DFT results

In the lab, unstrained Li2MnO3 (C2/m) shows a volume of 8.24 Å³/atom (diffraction). MACE-MPA-0 (machine-learned potential) gives monoclinic Li2MnO3 (uniaxially strained by -0.75% along [100]) (remark: not the ground state) a cell volume per atom of 8.7 Å³ per atom.
Experiment gives PbVO3 (P4mm) a volume of 13.53 Å³/atom (300 K, diffraction). PBE+D3(BJ) predicts that tetragonal perovskite PbVO3 ((001)-layered antiferromagnetic order) has a cell volume per atom of 13.7 Å³ per atom.
PBEsol predicts that trigonal F1 In2 (P-3m1) has a cell volume per atom of 20.3 Å³ per atom.
PBE gives orthorhombic ordered NiGe0.5Si0.5 (Pmc2_1) ((010) plane strained biaxially by -0.5%) a cell volume per atom of 12.9 Å³ per atom.
PBEsol gives monoclinic B2 Co1 Fe1 (P2_1/m) ((010) plane strained biaxially by +1.2%) a cell volume per atom of 7.7 Å³ per atom.
When unstrained CaHBO3 (P21/c) is measured, the volume is 10.61 Å³/atom (diffraction). MACE-MPA-0 (machine-learned potential) gives sibirskite (CaHBO3) ((001) plane strained biaxially by +1%) a cell volume per atom of 11.1 Å³ per atom.
LDA predicts that trigonal Ag1 Cu1 (P3m1) has a cell volume per atom of 13.6 Å³ per atom.
r²SCAN predicts that orthorhombic ordered W0.5Mo0.5C (Pmm2) (uniaxially strained by -1.6% along [010]) has a cell volume per atom of 10.3 Å³ per atom.
In the lab, Bi1 Nb1 O4 (P-1) shows a volume of 13.55 Å³/atom (diffraction). PBEsol gives orthorhombic Bi1 Nb1 O4 (Cmmm) a cell volume per atom of 14.0 Å³ per atom.
MACE-MPA-0 (machine-learned potential) gives monoclinic Ge1 Ni1 Ru1 Si1 (Pm) a cell volume per atom of 13.7 Å³ per atom.
In the lab, unstrained CuAlSe2 (I-42d) shows a volume of 21.54 Å³/atom (diffraction). PET-OMAD-S (machine-learned potential) gives chalcopyrite CuAlSe2 ((001) plane strained biaxially by +3%) a cell volume per atom of 21.7 Å³ per atom.
As measured, O3 W1 (P21/c) has a volume of 13.24 Å³/atom (diffraction). SevenNet-0 (machine-learned potential) predicts that tetragonal O3 W1 (P-42_1m) has a cell volume per atom of 14.5 Å³ per atom.
PBEsol predicts that tetragonal Au1 Fe1 V2 (P4/mmm) (under 12 GPa) has a cell volume per atom of 12.7 Å³ per atom.
PBEsol gives orthorhombic Al1 As1 Ga2 Sb2 (Imm2) a cell volume per atom of 26.7 Å³ per atom.
r²SCAN gives Pt3GeSi (Cmcm) a cell volume per atom of 15.5 Å³ per atom.
SevenNet-0 (machine-learned potential) predicts that In2Ga (Fmmm) (Fmm2 order) has a cell volume per atom of 25.0 Å³ per atom.
PET-OMat-S (machine-learned potential) gives orthorhombic ordered Na0.5Li0.5MgF3 (Amm2) ((100) plane strained biaxially by -1%) a cell volume per atom of 10.8 Å³ per atom.
LDA gives CoAl (P63/mmc) (no spin) a cell volume per atom of 11.4 Å³ per atom.
When unstrained SrTiO3 (I4/mcm) is measured, the volume is 11.84 Å³/atom (diffraction). rigid-ion Morse (force field) predicts that tetragonal SrTiO3 (I4/mcm) (-0.75% biaxial strain in the (001) plane) (remark: doubtful) has a cell volume per atom of 12.0 Å³ per atom.
PBE predicts that orthorhombic ordered Ba0.5Sr0.5ZrO3 (Pmm2) has a cell volume per atom of 14.8 Å³ per atom.
Experimentally, TiAg (P4/mmm) at ambient pressure has a volume of 17.17 Å³/atom (diffraction). PET-OMat-S (machine-learned potential) predicts that B11 TiAg (P4/nmm) (at 6 GPa) has a cell volume per atom of 16.6 Å³ per atom.
Experimentally, InP (F-43m) has a volume of 25.27 Å³/atom (diffraction). PBE+D3(BJ) gives zinc-blende InP (F-43m) a cell volume per atom of 25.8 Å³ per atom.
LDA predicts that orthorhombic Bi1 Ga1 Ni6 (Pmm2) has a cell volume per atom of 11.9 Å³ per atom.
PET-OMAD-S (machine-learned potential) predicts that Ge5Si7 (P3m1) (+1% uniaxial strain along [1-100]) has a cell volume per atom of 21.1 Å³ per atom.
Experiment gives Ga2S3 (Cc) a volume of 21.34 Å³/atom (294 K, diffraction). PBE+D3(BJ) predicts that monoclinic Ga2S3 has a cell volume per atom of 21.4 Å³ per atom.
As measured, InAs (F-43m) has a volume of 27.79 Å³/atom (diffraction). PBE gives WZ InAs a cell volume per atom of 29.6 Å³ per atom.
PET-OMAD-S (machine-learned potential) predicts that PtCoOSe (R3m) (-2.4% biaxial strain in the (10-10) plane) has a cell volume per atom of 13.1 Å³ per atom.
LDA predicts that tetragonal B12 La1 Pb1 (P4/mmm) has a cell volume per atom of 10.1 Å³ per atom.
PET-OMat-S (machine-learned potential) gives CoNi2RhAl4 (Pmmm) a cell volume per atom of 12.4 Å³ per atom.
vdW-DF gives monoclinic S4 Sn1 Zr1 (P2/m) a cell volume per atom of 25.4 Å³ per atom.
MACE-MPA-0 (machine-learned potential) gives monoclinic Ga5 In1 N6 (Cm) (uniaxially strained by +1% along [100]) a cell volume per atom of 12.3 Å³ per atom.
PET-OMat-S+D3(BJ) (machine-learned potential) predicts that rhombohedral ordered In0.75Al0.25P0.25As0.75 (R3m) has a cell volume per atom of 26.3 Å³ per atom.